Calculated properties

Task: estimate the PET-OMAD-S (machine-learned potential) result for a gallium-for-silicon substitution in Cu₅Si₂S₇ (P1) (1 in 4).
Answer: ΔE_sub 0.3 eV

Q: What does MACE-MPA-0 (machine-learned potential) give for Co₅Rh₂Ir (I4/mmm)?
A: The E_form is 0.1 eV per atom.

Q: What does DFT (r2SCAN) give for V3PdN (R-3m)?
A: The cell parameter a is 5.534 Å and the c is 6.780 Å.

Q: What does DFT (PBEsol) give for GaNi₃Mn (C2/c)?
A: The polycrystalline longitudinal elastic wave velocity vl is 5.697 km/s, the transverse acoustic velocity vT in polycrystalline form is 2.902 km/s and the Debye temperature ΘD from the average sound velocity is 432.2 K.

Task: estimate the GW (G0W0 from r2SCAN) result for cubic CaSiO3 perovskite (Pm-3m).
Answer: theoretical largest energy gap near the Fermi level 6.671 eV and theoretical gap between the highest occupied and lowest unoccupied levels 6.671 eV

Task: estimate the HSEsol result for AlTiZr₂ (110) (Fm3̄m) (9.5 Å film).
Answer: total magnetic moment per atom 0.8 μB per atom

Task: estimate the DFT (r2SCAN) result for CuCo₃Sc₄ (P4/mmm).
Answer: total magnetic moment per atom 0.1 μB per atom

Task: estimate the HSEsol result for TaCa₂Na₃O₆ (001) (Fddd) (4.9 Å film).
Answer: theoretical E_gap 3.4 eV

Q: What does DFT (PBEsol) give for ScY₅N₆ (010) (C2/m) (15.3 Å film) (remark: doubtful)?
A: The work function is 2.5 eV.

Q: What does PBEsol+DMFT give for VOBr₂ (vanadium(IV) oxybromide) (Immm)?
A: The long-time d-shell moment in the paramagnet (maximum over sites) is 1.074 Bohr magnetons and the max. instantaneous d moment is 1.690 Bohr magnetons.

Task: estimate the r2SCAN+rVV10 result for the (110) face of Cs₂AgFeCl₆ (caesium silver iron chloride) (Fm3̄m) (10.7 Å film) (remark: not the ground state).
Answer: total magnetic moment per atom 0.5 μB per atom

Task: estimate the DFT (PBEsol) result for Fe2Co5Si (Pbam).
Answer: polycrystalline longitudinal elastic wave velocity vl 6.382 km/s, transverse acoustic velocity vT in polycrystalline form 3.288 km/s and Debye temperature ΘD from the average sound velocity 500.1 K

Task: estimate the DFT (r2SCAN) result for SnAg₂SrS₄ (I222).
Answer: density 4.751 g/cm^3, cell parameter a 6.889 Å, length of lattice vector b 7.128 Å and mean Ag–neighbor distance (2 nearest neighbors) 2.474 Å

Task: estimate the DFT (PBEsol) result for Ta8VMo3 (I4mm).
Answer: atomic volume 17 Å³/atom

Q: What does PBEsol+SOC give for a neutral Gd-on-Al antisite in GdAlO3 (R-3c) (40-atom cell) (remark: doubtful)?
A: The cell spin magnetic moment is 62.59 Bohr magnetons, the maximum local spin moment is 6.743 Bohr magnetons and the largest absolute orbital contribution to an atom's magnetic moment is 0.017 Bohr magnetons.

Q: What does hybrid DFT (HSE06) give for a gallium-for-tin substitution in Nb₂Sn₂O₇ (C2/m) (12.5% Ga)?
A: The cell parameter a is 7.968 Å, the length of lattice vector b is 7.931 Å, the c is 5.326 Å, the average distance from the dopant site to its 4 nearest neighbors is 2.045 Å and the change in average atomic volume is 5.028 %.

Task: estimate the HSE12 result for YC₂ (yttrium dicarbide) (C2/m).
Answer: density of electronic states g(E) within roughly 0.4 eV on either side of the Fermi level 0.063 states/eV per atom

Q: What does r2SCAN+SOC give for PdMoTi₂ (Fm3̄m)?
A: The E_form is -0.4 eV per atom.

Q: What does PBEsol+DMFT give for wolframite-type indium orthovanadate?
A: The long-time d-shell moment in the paramagnet (maximum over sites) is 0.000 Bohr magnetons and the max. instantaneous d moment is 1.455 Bohr magnetons.

Q: What does hybrid DFT (HSE06) give for SnAuSb₂ (100) (Cmmm) (5.9 Å film) (remark: doubtful)?
A: The density of electronic states g(E) within roughly 0.2 eV on either side of the Fermi level is 0.354 states/eV per atom.

Task: estimate the DFT (r2SCAN) result for Pd substituting for Ga in wurtzite GaP (P63mc) (1 in 18) (remark: doubtful: the moment doesn't fit the electron count, so bands are partly filled on this k-mesh).
Answer: cell spin magnetic moment 1.148 Bohr magnetons and maximum local spin moment 0.285 Bohr magnetons

Task: estimate the DFT (PBEsol) result for RhLa₂ (R3̄m) (remark: doubtful: it relaxed to a cell whose proportions differ from the given one's by over 8%).
Answer: density of electronic states g(E) within roughly 0.2 eV on either side of the Fermi level 1.024 states/eV per atom, average vF 3.780 10⁵ m/s, G_Hill 13.02 GPa, Young's modulus E in the Hill approximation 33.85 GPa, elastic modulus C11 64.11 GPa and elastic modulus C12 38.13 GPa

Q: What does r2SCAN+rVV10 give for the (010) face of Lu₂Si₂O₇ (lutetium disilicate) (P2₁/c) (15.9 Å film)?
A: The theoretical min. direct gap is 4.618 eV.
As measured, bulk Lu2Si2O7 (C2/m) has an optical gap of 7.15 eV (10 K, exciton peak in synchrotron VUV luminescence excitation).

Task: estimate the vdW-DF2 result for a 2D sheet of MoCu₂Cl₆ (R3) (2 layers).
Answer: total magnetic moment per atom 0.2 μB per atom